DFT results

crystal & space group & theory & result & observed \\
\hline
silver(II) oxide & P4$_2$/nbc & r2SCAN meta-GGA & volume 14 Å³ per atom & AgO (C2/c): volume = 13.33 Å³/atom (diffraction) \\
Ti$_9$MgSc$_8$B$_{36}$ & R$\bar{3}$m & r2SCAN meta-GGA & magnetic moment 0.0 μB per atom & - \\